B1 PbS was studied in WC, where its theoretical smallest direct gap equals 0.189 eV. Experimentally, it has a smallest direct gap of 0.41 eV (rocksalt, 300 K, direct).
Within rVV10, cristobalite-type BPO₄ (space group I4̄, tetragonal) (pressurized to 16 GPa) is found to have a theoretical smallest direct gap of 8.370 eV.
Na₂O (space group Fm3̄m, cubic) (pressurized to 2.5 GPa) was studied in PBE0@PBE, where its theoretical smallest direct gap equals 4.399 eV.
Within GGA-PBEsol, KLaS₂ (space group R3̄m, rhombohedral) (+4.5% equibiaxial strain in (0001), other strain components zero) is found to have a theoretical smallest direct gap of 2.946 eV.
Within GW (G₀W₀@LDA), YGaN2 (space group P-4m2) (at 2.5 GPa) is found to have a theoretical smallest direct gap of 2.708 eV.
antifluorite Be₂C was studied in GGA-PBE, where its theoretical smallest direct gap equals 4.149 eV.
Within HSE06@PBE, BaMg₂Sb₂ (space group P3̄m1, trigonal) (lattice fixed to that of BaMg₂Bi₂) is found to have a theoretical smallest direct gap of 1.990 eV.
K2Te (space group Fm-3m) (-1% biaxial strain in the (001) plane) was studied in r²SCAN, where its theoretical smallest direct gap equals 2.663 eV.
Within GW (G₀W₀@PBE), zinc-blende SiGe ((001)-plane biaxial strain: -1.5%) is found to have a theoretical smallest direct gap of 2.709 eV.
Within GGA-PBEsol, ScAlN₂ (space group P3m1, trigonal) ((0001)-plane biaxial strain: +2.4%) is found to have a theoretical smallest direct gap of 2.780 eV.
Within GGA-PBEsol, BeZnS₂ (space group P3m1, trigonal) (uniaxial [0001] strain of +2%) is found to have a theoretical smallest direct gap of 2.935 eV.
Within HSE06@PBE, Ca₂PBr (space group R3̄m, rhombohedral) is found to have a theoretical smallest direct gap of 2.718 eV.
Within HSE06@PBE, CuAu-ordered GaAlN₂ is found to have a theoretical smallest direct gap of 4.176 eV.
hexagonal diamond Si (space group P6₃/mmc, hexagonal) was studied in GFN1-xTB (tight binding), where its theoretical smallest direct gap equals 0.865 eV. Experimentally, Si (phase not stated) has a smallest direct gap of 3.4 eV (4.2 K, at the Γ point).
MgCd₂S₃ (space group P3m1, trigonal) was studied in DFT-LDA, where its theoretical smallest direct gap equals 1.452 eV.
antifluorite Rb2Se (space group Fm-3m) was studied in r²SCAN, where its theoretical smallest direct gap equals 2.504 eV.
In₂AlN₃ (space group I4̄m2, tetragonal) (+3.6% uniaxial deformation along [001], cell otherwise fixed) was studied in HSE06@PBE, where its theoretical smallest direct gap equals 1.292 eV.
Within mBJ, PdZnF₆ (space group R3̄, rhombohedral) is found to have a theoretical smallest direct gap of 3.177 eV.
Within GGA-PBE, antiperovskite K₃BrO (lattice fixed to that of K₃AuO) is found to have a theoretical smallest direct gap of 0.927 eV.
Within HSE06@PBE, SrMg₂N₂ (space group P3̄m1, trigonal) (+1.6% uniaxial deformation along [112̄0], cell otherwise fixed) is found to have a theoretical smallest direct gap of 2.865 eV.
dolomite-type SrB2SnO6 (space group R-3) was studied in PBE0@PBE, where its theoretical smallest direct gap equals 6.970 eV.
GaP (pressurized to 8 GPa) was studied in MS2, where its theoretical smallest direct gap equals 2.908 eV. In the lab, GaP (zincblende, F-43m) at ambient pressure shows a smallest direct gap of 2.78 eV (300 K, at zone centre).
Within GGA-PBEsol, Ge2Si (space group I41/amd) (+3% biaxial strain in the (001) plane, other dimensions held) is found to have a theoretical smallest direct gap of 0.325 eV.
MgZnO2 (space group P-4m2) (+1.6% biaxial strain in the (100) plane, other dimensions held) was studied in r²SCAN, where its theoretical smallest direct gap equals 2.378 eV. Measurements on MgZnO2 (alloy, P63mc) find a band gap of 4.5 eV (film).
Within GGA-PBE, w-BN (space group P6₃mc, hexagonal) is found to have a theoretical smallest direct gap of 8.247 eV. Measurements on BN (hexagonal (h-BN), P63/mmc) find a smallest direct gap of 6.4 eV (film, 300 K, photocurrent spectroscopy).
Within HSEsol, half-Heusler ScAuSn (space group F4̄3m, cubic) (pressurized to 0.5 GPa) is found to have a theoretical smallest direct gap of 1.817 eV.
Within PBE0@PBE, ZrPtGe (space group F4̄3m, cubic) is found to have a theoretical smallest direct gap of 3.102 eV.
PdS (space group P42/mmc) was studied in SCAN (remark: doubtful: the gap is so narrow that the bands may be crossed or inverted), where its theoretical smallest direct gap equals 0.032 eV. In experiments on PdS (P42/m), the band gap is 1.6 eV (approximate, n-type).
hexagonal LiO (pressurized to 1.5 GPa) was studied in GW (G₀W₀@PBE), where its theoretical smallest direct gap equals 5.358 eV. As measured, LiO (P63/mmc) at ambient pressure has an optical gap of 3.0 eV (powder, 295 K, UV/Vis diffuse reflectance).
Within GW (G₀W₀@PBEsol), PbF₂ (space group Fm3̄m, cubic) (pressurized to 10 GPa) is found to have a theoretical smallest direct gap of 6.575 eV. Measurements on PbF2 (cubic, Fm-3m) at ambient pressure find a band gap of 5.0 eV.
Within GW (G₀W₀@PBE), NaCl-type CaS (uniaxial [001] strain of -2%) is found to have a theoretical smallest direct gap of 4.914 eV. Experimentally, unstrained CaS (NaCl structure, Fm-3m) has a smallest direct gap of 5.34 eV (2 K, at X).
CaAl2Si2-type BaMg₂As₂ was studied in HSE06@PBE, where its theoretical smallest direct gap equals 2.251 eV.